At the PBEsol level, the cadmium iron oxide CdFeO2 (P4/mmm) (on the lattice of MgCdO2) shows a mean nearest-neighbor separation of 2.262 Å and an average Fe-site bond length (6 nearest neighbors) of 2.263 Å.

At the CHGNet 0.3.0 (machine-learned potential) level, ordered ZnS0.75Se0.25 (P3m1) (+0.5% biaxial strain in the (11-20) plane) shows an E_strained − E_unstrained of 0.269 meV atom⁻¹ and an average in-plane stress (tensile positive) of 0.382 GPa.

At the HSE06 level, titanium dioxide (P4_2/nmc) shows a theoretical electronic band gap of 4.0 eV. In the lab, TiO2 (phase not stated) shows a band gap of 3.0 eV (bulk).

At the PBE level, SiGe (P21/m) (+2% biaxial strain in the (001) plane) (remark: doubtful: the gap is so narrow that the bands may be inverted) shows a hole effective mass (harmonic mean over directions) of 0.113 mₑ.

At the PBEsol level, alpha-silver aluminate (-1.2% uniaxial strain along [0001]) shows an average Poisson strain of 0.243 %.

According to r2SCAN, ErAl2Ge2 (P-3m1) has a magnetization M of 0.5 μB/atom.

At the vdW-DF-cx level, RuFe intermetallic (Pm-3m) shows a mean atomic volume of 13 Å^3/atom.

At the PET-OMAD-S (machine-learned potential) level, Co2 O1 S1 Sb2 (Pm) (-1.5% biaxial strain in the (010) plane) shows a mean atomic volume of 15 Å^3/atom.

According to PET-OMat-S (machine-learned potential), tetragonal strontium magnesium tungstate (-0.8% uniaxial strain along [001]) has an E_strained − E_unstrained of 0.475 meV atom⁻¹ and a σ (uniaxial, tension positive) of -1.469 GPa.

According to LDA, TiSi5N8 (I-4) (at 6 GPa) has a theoretical direct gap Eg,dir of 2.794 eV.

At the PBE+D3(BJ) level, ordered Mg0.5Zn0.5O (P3m1) (at 16 GPa) shows a theoretical direct gap Eg,dir of 2.295 eV. As measured, Mg0.5Zn0.5O (alloy, P63mc) has a band gap of 4.5 eV (film).

At the PBE+D3(BJ) level, In3Bi intermetallic (Fm-3m) shows an enthalpy of formation of 0.0 eV atom⁻¹.

According to WC, Mo2Se3Te (P3m1) (-1% biaxial strain in the (0001) plane) has a theoretical electronic band gap of 0.6 eV. Measurements on Mo2Se3Te (alloy, P63/mmc) find an optical gap of 1.42 eV (1 layer, photoluminescence peak).

According to PBE, Y2Ag5Al intermetallic (R-3m) has a D_calc of 7.576 g/cm3, a mean nearest-neighbor separation of 2.926 Å, a unit-cell parameter a of 4.880 Å, a lattice constant c of 23.73 Å and an average Y-site bond length (14 nearest neighbors) of 3.179 Å.

At the PBEsol level, cobalt(II) oxide (P4_2/mmc) shows a density of states within about 0.2 eV of the Fermi energy of 1.102 states/eV per atom, an average Fermi velocity of 1.630 10⁵ m/s, an electron spin polarization in an energy window around EF of -61.67 % and a highest spin moment of any atom of 0.411 μB. In experiments on CoO (rock salt, Fm-3m), the ordered moment is 3.7 μB (for Co).

According to LAK, ordered Zr0.25Ti0.75Si0.5Ge0.5 (Pm) (+1.6% biaxial strain in the (010) plane) has a theoretical electronic band gap of 0.0 eV.